{"compound": "hexagonal Sn3C2Ge", "space_group": "P63mc, hexagonal", "method": "PET-OMat-S (machine-learned potential)", "elastic stiffness c44 [GPa]": 36.50}
{"compound": "tetragonal Mn3Co3GaSi", "space_group": "P4mm, tetragonal", "method": "SevenNet-l3i5 (machine-learned potential)", "remark": "doubtful: it relaxed to a cell whose proportions differ from the given one's by over 8%", "elastic stiffness c44 [GPa]": 124.8}
{"compound": "rock salt VN", "method": "rSCAN", "elastic stiffness c44 [GPa]": 140.0, "Voigt-Reuss-Hill Poisson ratio ν_VRH": 0.281, "polycrystalline P-wave velocity [km s⁻¹]": 9.601, "S-wave velocity of the polycrystalline material [km s⁻¹]": 5.300, "Debye temperature (elastic) [K]": 858.3, "observed": "Debye temperature = 420 K (calorimetric); VN (Fm-3m): Poisson's ratio = 0.256 (film, VRH average of measured elastic constants); VN (cubic, Fm-3m): C44 = 132 GPa (epitaxial single-crystal film on MgO(001), 2.6 um thick, SAW velocity directional variation)"}
{"compound": "hexagonal Lu2GaBiO6", "space_group": "P-6m2, hexagonal", "method": "MACE-MPA-0+D3(BJ) (machine-learned potential)", "elastic stiffness c44 [GPa]": 52.32, "Voigt-Reuss-Hill Poisson ratio ν_VRH": 0.365, "polycrystalline P-wave velocity [km s⁻¹]": 4.999, "S-wave velocity of the polycrystalline material [km s⁻¹]": 2.307, "Debye temperature (elastic) [K]": 322.0}
{"compound": "tetragonal ScSi2NbO8", "space_group": "I-4m2, tetragonal", "method": "MACE-MPA-0+D3(BJ) (machine-learned potential)", "elastic stiffness c44 [GPa]": 83.44, "Voigt-Reuss-Hill Poisson ratio ν_VRH": 0.311, "polycrystalline P-wave velocity [km s⁻¹]": 8.902, "S-wave velocity of the polycrystalline material [km s⁻¹]": 4.662, "Debye temperature (elastic) [K]": 705.5}
{"compound": "rhombohedral Ge2SSe", "space_group": "R-3m, rhombohedral", "method": "DFT (PBE)", "elastic stiffness c44 [GPa]": 62.53, "Voigt-Reuss-Hill Poisson ratio ν_VRH": 0.195, "polycrystalline P-wave velocity [km s⁻¹]": 4.989, "S-wave velocity of the polycrystalline material [km s⁻¹]": 3.071, "Debye temperature (elastic) [K]": 362.9}
{"compound": "cubic LiPtIn2", "space_group": "Fm-3m, cubic", "method": "DFT (PBEsol)", "elastic stiffness c44 [GPa]": 62.15, "Voigt-Reuss-Hill Poisson ratio ν_VRH": 0.341, "polycrystalline P-wave velocity [km s⁻¹]": 3.754, "S-wave velocity of the polycrystalline material [km s⁻¹]": 1.843, "Debye temperature (elastic) [K]": 238.4}
{"compound": "hexagonal Ti2NBr", "space_group": "P-6m2, hexagonal", "method": "PET-OMat-S (machine-learned potential)", "elastic stiffness c44 [GPa]": 82.15}
{"compound": "trigonal InSc2N3", "space_group": "P-3m1, trigonal", "method": "MACE-MPA-0 (machine-learned potential)", "elastic stiffness c44 [GPa]": 89.22}
{"compound": "NaCl-type YSe", "method": "r2SCAN meta-GGA", "elastic stiffness c44 [GPa]": 16.58}
{"compound": "gamma-InSe", "method": "rev-vdW-DF2", "elastic stiffness c44 [GPa]": 9.62, "Voigt-Reuss-Hill Poisson ratio ν_VRH": 0.270}
{"compound": "trigonal SnNbGe2", "space_group": "P3m1, trigonal", "method": "PET-OMAD-S (machine-learned potential)", "elastic stiffness c44 [GPa]": 3.20, "Voigt-Reuss-Hill Poisson ratio ν_VRH": 0.453, "polycrystalline P-wave velocity [km s⁻¹]": 3.432, "S-wave velocity of the polycrystalline material [km s⁻¹]": 1.010, "Debye temperature (elastic) [K]": 115.4}
{"compound": "Ta2MoN3", "space_group": "P3", "method": "MACE-MPA-0 (machine-learned potential)", "elastic stiffness c44 [GPa]": 77.95, "Voigt-Reuss-Hill Poisson ratio ν_VRH": 0.373, "polycrystalline P-wave velocity [km s⁻¹]": 5.212, "S-wave velocity of the polycrystalline material [km s⁻¹]": 2.348, "Debye temperature (elastic) [K]": 353.1}
{"compound": "CdHgTe2", "space_group": "P-4m2", "method": "PET-MAD-S 1.6 (machine-learned potential)", "elastic stiffness c44 [GPa]": 14.54, "Voigt-Reuss-Hill Poisson ratio ν_VRH": 0.388, "polycrystalline P-wave velocity [km s⁻¹]": 2.756, "S-wave velocity of the polycrystalline material [km s⁻¹]": 1.181, "Debye temperature (elastic) [K]": 121.0}
{"compound": "CuPt-ordered InGaSb2", "method": "DFT-LDA", "elastic stiffness c44 [GPa]": 23.20, "Voigt-Reuss-Hill Poisson ratio ν_VRH": 0.282, "hardness (Vickers, empirical estimate) [GPa]": 3.825, "polycrystalline P-wave velocity [km s⁻¹]": 3.822, "S-wave velocity of the polycrystalline material [km s⁻¹]": 2.105, "Debye temperature (elastic) [K]": 222.1}
{"compound": "tetragonal GaAl2NP2", "space_group": "I-4m2, tetragonal", "method": "PET-OMAD-S (machine-learned potential)", "elastic stiffness c44 [GPa]": 72.65}
{"compound": "hexagonal Ag3Cu3Ga2", "space_group": "P-6m2, hexagonal", "method": "MACE-MPA-0 (machine-learned potential)", "elastic stiffness c44 [GPa]": 28.42}
{"compound": "CaMgS2", "space_group": "R-3m", "system": "on the lattice of SrMgS2", "method": "MACE-MPA-0 (machine-learned potential)", "elastic stiffness c44 [GPa]": 25.63, "Voigt-Reuss-Hill Poisson ratio ν_VRH": 0.235, "polycrystalline P-wave velocity [km s⁻¹]": 5.688, "S-wave velocity of the polycrystalline material [km s⁻¹]": 3.349, "Debye temperature (elastic) [K]": 391.1}
{"compound": "trigonal SiGe", "space_group": "P-3m1, trigonal", "method": "DFT (PBE)", "elastic stiffness c44 [GPa]": 43.27}
{"compound": "Mo", "space_group": "Im-3m", "method": "DFT (PBE)", "elastic stiffness c44 [GPa]": 98.99, "Voigt-Reuss-Hill Poisson ratio ν_VRH": 0.305, "polycrystalline P-wave velocity [km s⁻¹]": 6.422, "S-wave velocity of the polycrystalline material [km s⁻¹]": 3.404, "Debye temperature (elastic) [K]": 451.2, "observed": "C44 = 110 GPa (bcc), Poisson's ratio = 0.293 (bcc, 298 K), longitudinal speed of sound = 6.552 km/s (cubic, 0 K), transverse speed of sound = 3.569 km/s (cubic, 0 K), Debye temperature = 375 K (calorimetric, fit at T near theta/2)"}
{"compound": "trigonal Te", "method": "optB88-vdW", "elastic stiffness c44 [GPa]": 33.89, "Voigt-Reuss-Hill Poisson ratio ν_VRH": 0.243, "polycrystalline P-wave velocity [km s⁻¹]": 2.868, "S-wave velocity of the polycrystalline material [km s⁻¹]": 1.672, "Debye temperature (elastic) [K]": 169.3, "observed": "C44 = 31.3 GPa (single crystal, 295 K, sound velocity), Poisson's ratio = 0.33 (hexagonal), longitudinal speed of sound = 2610 m/s (hexagonal, 293 K), transverse speed of sound = 1.41 km/s (polycrystal, 98% dense, ultrasonic pulse-echo), Debye temperature = 153 K (low temperature limit)"}
{"compound": "IrCuAl4", "space_group": "P4/mmm", "method": "MACE-MPA-0 (machine-learned potential)", "elastic stiffness c44 [GPa]": 50.65}
{"compound": "rutile SnO2", "space_group": "P42/mnm, tetragonal", "method": "MACE-MPA-0 (machine-learned potential)", "elastic stiffness c44 [GPa]": 86.02, "Voigt-Reuss-Hill Poisson ratio ν_VRH": 0.290, "polycrystalline P-wave velocity [km s⁻¹]": 6.559, "S-wave velocity of the polycrystalline material [km s⁻¹]": 3.564, "Debye temperature (elastic) [K]": 509.6, "observed": "C44 = 103.1 GPa (cassiterite (rutile structure), 298 K), Poisson's ratio = 0.29 (298 K), longitudinal speed of sound = 7.02 km/s (rutile), transverse speed of sound = 3.75 km/s (rutile, polycrystal), Debye temperature = 563 K (rutile)"}
{"compound": "Au", "method": "r2SCAN meta-GGA", "elastic stiffness c44 [GPa]": 26.34, "Voigt-Reuss-Hill Poisson ratio ν_VRH": 0.443, "polycrystalline P-wave velocity [km s⁻¹]": 3.108, "S-wave velocity of the polycrystalline material [km s⁻¹]": 0.998, "Debye temperature (elastic) [K]": 130.2, "observed": "C44 = 42 GPa (fcc, 298 K), Poisson's ratio = 0.42 (fcc), longitudinal speed of sound = 3200 m/s (typical value), transverse speed of sound = 1200 m/s (293 K, hard-drawn), Debye temperature = 175 K (Bloch-Grüneisen fit to resistivity)"}